DFT results

1. AlGeTe3 (P-31m): r²SCAN+D4 phononic thermal conductivity κph parallel to the crystallographic a axis at 300 K from the BTE at the r2SCAN level 5.19 W m⁻¹ K⁻¹, lattice thermal conductivity along the b axis at 300 K (BTE, r2SCAN) 5.19 W m⁻¹ K⁻¹, lattice thermal conductivity along the c axis at 300 K (BTE, r2SCAN) 0.95 W m⁻¹ K⁻¹, Γ_4ph/Γ_total of heat-carrying phonons at 300 K (r2SCAN, BTE) 5.0 %, phonon mean free path at which the normalized cumulative κL reaches 0.5 (BTE with r2SCAN, T = 300 K) 44.8 nm, isotope-pure κph at T = 300 K, averaged over directions (BTE, r2SCAN) 3.84 W m⁻¹ K⁻¹
2. Zn3Pd5Sr4 (Pm): r2SCAN bulk modulus B 61 GPa
3. ZnAlON (Pmc21), temperature: 300: Boltzmann equation in the hybrid HSE06 direction-averaged lattice thermal conductivity κ_lat at 300 K from the HSE06 phonon BTE 26.63 W m⁻¹ K⁻¹, lowest directional lattice thermal conductivity at 300 K from the Boltzmann transport equation with HSE06 23.12 W m⁻¹ K⁻¹, ratio of κL along the most conductive direction to that along the least conductive at 300 K (Boltzmann transport, HSE06) 1.30, mean relative phonon linewidth at 300 K (BTE, HSE06) 1.04 %, κC/(κP + κC) at 300 K (phonon BTE, HSE06) 0.62 %
4. MgTe (F-43m): evGW0 computed band-gap energy 4.28 eV [expt.: band gap = 3.5 eV (quoted in the Experimental column of Table 1)]
5. InCdAsS (R3m): HSE06 with spin-orbit coupling where it matters, averaged at 300 K, over all directions avg. mh* at the HSE06 level 0.26 m₀
6. Pt2ThLi2 (R-3m): phonons alone in r²SCAN, at 300 K electronic mean free path ℓ at T = 300 K calculated with r²SCAN 9.2 nm
7. CrP (Pnma): time-dependent r²SCAN main peak position of the TDDFT energy-loss function 21.9 eV
8. WTaS4 (P-6m2): Meep, on r²SCAN extinction ratio of the wire grid at 365 nm 25.9 dB, transmission of the wire grid at 365 nm 67 %
9. NbBa5N5 (Pbcm): r2SCAN atomic volume 22.2 Å³/atom
10. ZnSrOSe (P63mc): r²SCAN+rVV10 phononic thermal conductivity κph parallel to the crystallographic a axis at 300 K from the BTE at the r2SCAN level 6.16 W m⁻¹ K⁻¹, lattice thermal conductivity along the b axis at 300 K (BTE, r2SCAN) 6.16 W m⁻¹ K⁻¹, lattice thermal conductivity along the c axis at 300 K (BTE, r2SCAN) 3.61 W m⁻¹ K⁻¹, phonon mean free path at which the normalized cumulative κL reaches 0.5 (BTE with r2SCAN, T = 300 K) 21.4 nm, isotope-pure κph at T = 300 K, averaged over directions (BTE, r2SCAN) 5.41 W m⁻¹ K⁻¹, Γ_4ph/Γ_total of heat-carrying phonons at 300 K (r2SCAN, BTE) 11.2 %
11. SmSbO4 (P-1): r²SCANh heat of formation -2.61 eV/atom
12. chalcopyrite AlLiTe2: HSE06 magnetization M 0.00 μ_B/atom
13. Sc2SnTe4 (C2/m): r2SCAN r2SCAN electron-phonon coupling constant λ at a doping of 0.1 electrons per atom 0.29, r2SCAN logarithmically averaged phonon energy ħω_log with 0.1 added electrons per atom 10.3 meV, superconducting Tc from an anisotropic r2SCAN calculation with 0.1 extra electrons/atom 0.0 K, r2SCAN superconducting Tc for n-type doping of 0.1 electrons/atom 0.0 K
14. CuAu-ordered CuInS2 (P-4m2): Boltzmann equation in r²SCAN r2SCAN BTE coherent share of κ_lat at 300 K 0.68 %, ratio of largest to smallest principal lattice thermal conductivity at 300 K from the phonon Boltzmann equation at the r²SCAN level 1.17, smallest eigenvalue of the κL tensor at 300 K (r2SCAN-BTE) 8.54 W m⁻¹ K⁻¹, average phonon linewidth-to-frequency ratio at 300 K from the Boltzmann transport equation with r2SCAN 1.80 %, isotropic average of the lattice thermal conductivity tensor at 300 K (Boltzmann transport, r2SCAN meta-GGA) 9.52 W m⁻¹ K⁻¹ [expt.: CuInS2 (chalcopyrite, I-42d): thermal conductivity = 0.037 W/(cm K)]
15. AgSmO2 (R-3m), temperature: 300, mass of: Sm, mass: 65.4: Boltzmann equation in the hybrid HSE06, with Sm's mass set to 65.4 orientationally averaged κph at T = 300 K from the BTE with HSE06 force constants and an artificial mass for one element 17.88 W m⁻¹ K⁻¹, κL along the highest-κL direction with one element's mass modified (BTE, HSE06, 300 K) 23.94 W m⁻¹ K⁻¹, smallest principal value of the HSE06 BTE lattice thermal conductivity tensor at 300 K with the mass of one element artificially altered 14.85 W m⁻¹ K⁻¹, HSE06 BTE anisotropy factor of κ_lat (max/min over directions) at T = 300 K with the mass of one atomic species changed 1.61, directionally averaged lattice thermal conductivity of the isotopically pure crystal at 300 K from the Boltzmann transport equation using HSE06, with an altered atomic mass for one element 18.24 W m⁻¹ K⁻¹, average phonon linewidth-to-frequency ratio at 300 K from the HSE06 Boltzmann transport equation with the mass of one element altered 1.40 %
16. CrAlZnO4 (Imma): Boltzmann equation in r²SCAN+U wave-like tunneling fraction of the lattice thermal conductivity at 300 K from the Boltzmann transport equation with r2SCAN+U 1.25 %, average phonon linewidth-to-frequency ratio at 300 K from the Boltzmann transport equation with r2SCAN+U 0.71 %
17. Ni13Co3 (Amm2): r²SCAN+rVV10 crystal density 9.34 g/cm³, signed distance to the hull of all other phases (positive above) 39 meV atom⁻¹, cohesive energy (E_coh) 4.90 eV/atom, Fermi-level density of states 1.31 per eV per atom
18. PtNa2C2 (P-3m1): r²SCAN+rVV10 atomic volume 17.7 Å³/atom
19. FeRh4Si2 (R-3m): r2SCAN mean interband contribution to Im ε between 800 and 2500 nm 28.8, spectrally averaged (700–1350 nm) volume-normalised absorption of a small nanosphere in water 4.6 μm² per μm³, spectrally averaged (400–700 nm) volume-normalised absorption of a small nanosphere in water 13.1 μm² per μm³
20. Sn3CuBa2(111) (Fmmm): r²SCAN+rVV10 surface formation energy 0.69 J/m²
21. Nb3Ta6Te2S3 (P21/m): r²SCAN+rVV10 ratio of the second-largest to the largest principal plasma energy 0.85, solar-weighted absorptance of a planar surface 45 %
22. AgZnGaSe3 (Cm), (112) surface: r²SCAN+rVV10 surface formation energy 0.50 J/m²
23. Al3RuHf2(11-20) (P63/mmc): PBEsol surface formation energy 2.06 J/m²
24. ZnHgSe2 (I-42d): DD-r²SCANH with spin-orbit coupling computed band-gap energy 0.97 eV